| crystal | symmetry | case | lab value | theory | remark | result |
|---|---|---|---|---|---|---|
| InGaAsP | P3m1 | (11-20) surface, 4.1 Å film | - | PBE | - | average nearest-neighbor distance 2.403 Å; vertical distance between the film's topmost and bottommost nuclei 2.551 Å; closest atom–atom distance 2.334 Å |
| GeC | - | V$_{C}$ (q = 0) center in a sheet, 32-atom simulation cell | - | HSE06 | doubtful | ionisation energy 5.13 eV |
| HfPtSe$_4$ | P$\bar{3}$m1 | Cu$_{i}$ (q = 0) center, 24-atom simulation cell | - | rev-vdW-DF2 | - | largest displacement magnitude among host-lattice atoms 0.234 Å |
| sudburyite (PdSb) | P63/mmc | - | - | PBE | doubtful: it includes the strain energy of another functional's geometry | heat of formation -0.38 eV/atom |
| MnS | R$\bar{3}$m | Se$_{S}$ center, 1/14 substitution | - | r2SCAN | - | total spin moment m$_s$ of the cell 0.000 Bohr magnetons; largest atomic spin magnetic moment 4.171 Bohr magnetons |
| Nb$_2$W$_2$Mo | I4/mmm | W$_{Mo}$ (q = 0) center, 25-site supercell, all Δμ = 0 relative to the elemental phases | - | LDA | - | formation energy E$_f$ 0.16 eV |
| ordered InP$_{0.5}$Sb$_{0.5}$ | R3m | (11$\bar{2}$0) facet, 4.4 Å thick layer | - | MACE-MPA-0 (machine-learned potential) | - | surface energy per unit area 0.34 J/m^2 |
| CuSn4 | Ccce | (110) surface, 8.3 Å film | - | revPBE | doubtful | average DOS within approximately ±0.2 eV of the Fermi level 0.397 states/eV per atom |
| Sr2ZrTiO6 | I4/m | - | - | MACE-MPA-0 (machine-learned potential) | - | volume per atom 13.3 Å³ per atom |
| NaLiNb$_2$O$_6$ | R3 | Sn$_{Nb}$ center (site 1 of 2), 1/8 substitution | - | PBE | - | ΔE$_{sub}$ 6.30 eV |
| wurtzite AlN | P6$_3$mc | - | band gap = 6.19 eV (7 K) | PBE | - | calculated energy band gap 4.01 eV |
| GdYGe$_2$ | Amm2 | (010) facet, 4.3 Å thick layer | - | LDA | doubtful | average DOS within approximately ±0.2 eV of the Fermi level 0.744 states/eV per atom; spin polarization P close to the Fermi level -10.48 % |